{"compound": "CaZnGe2O6", "space_group": "R-3", "method": "GGA-PBEsol", "K_0 [GPa]": 117}
{"compound": "C5H8O3", "space_group": "C2/c", "method": "rVV10", "K_0 [GPa]": 13}
{"compound": "WTiPt2", "space_group": "Cmmm", "method": "SevenNet-l3i5 (machine-learned potential)", "K_0 [GPa]": 260}
{"compound": "CaOsCoC2", "space_group": "I-4m2", "method": "PET-OMat-S (machine-learned potential)", "K_0 [GPa]": 116}
{"compound": "Ru2Ta2C3", "space_group": "C2/m", "method": "r²SCAN", "K_0 [GPa]": 251}
{"compound": "Ba4BiTe2Br", "space_group": "I4/mmm", "method": "GGA-PBEsol", "K_0 [GPa]": 28}
{"compound": "Sr6SnO8", "space_group": "Fm-3m", "method": "N12", "K_0 [GPa]": 91}
{"compound": "Ca2CrN3", "space_group": "P-1", "method": "GGA-PBEsol", "K_0 [GPa]": 109}
{"compound": "Sr3Cu2O5", "space_group": "Immm", "method": "MACE-MPA-0 (machine-learned potential)", "K_0 [GPa]": 102}
{"compound": "Hg2Ga3AlIn2", "space_group": "Immm", "method": "SevenNet-l3i5 (machine-learned potential)", "K_0 [GPa]": 37}
{"compound": "Ti2Mg5", "space_group": "R-3m", "method": "EAM (force field)", "K_0 [GPa]": 52}
{"compound": "Cd4SSe2Te", "space_group": "P-4m2", "method": "MACE-MPA-0+D3(BJ) (machine-learned potential)", "K_0 [GPa]": 46}
{"compound": "IBrCl2", "space_group": "P-1", "method": "HSE06+D3(BJ)", "K_0 [GPa]": 11}
{"compound": "LiVIrAl", "space_group": "F-43m", "method": "GGA-PBEsol", "K_0 [GPa]": 177}
{"compound": "SrAuNi4", "space_group": "P-6m2", "method": "PET-OMat-S (machine-learned potential)", "K_0 [GPa]": 108}
{"compound": "RbLiPtF6", "space_group": "P312", "method": "AM05", "K_0 [GPa]": 22}
{"compound": "CrP2", "space_group": "P63/mmc", "method": "r²SCAN", "K_0 [GPa]": 150}
{"compound": "MnRhCoGe", "space_group": "F-43m", "method": "GGA-PBEsol", "K_0 [GPa]": 219}
{"compound": "HfPdAu", "space_group": "I4mm", "system": "constrained to the HfPdCu lattice", "method": "r²SCAN", "K_0 [GPa]": 276}
{"compound": "Ta6W5Mo", "space_group": "Immm", "method": "r²SCAN", "K_0 [GPa]": 254}
{"compound": "B2 ruthenium aluminide", "method": "PET-OMAD-S (machine-learned potential)", "K_0 [GPa]": 205, "measured": "bulk modulus 208 GPa (polycrystal, experimental column of Table 8)"}
{"compound": "ReFeCoGe", "space_group": "F-43m", "method": "HISS", "K_0 [GPa]": 216}
{"compound": "Pd7Cd", "space_group": "Fm-3m", "method": "r²SCAN", "K_0 [GPa]": 170}
{"compound": "Sc2Cu2Sn", "space_group": "P4/mbm", "method": "PET-MAD-S 1.6 (machine-learned potential)", "K_0 [GPa]": 81}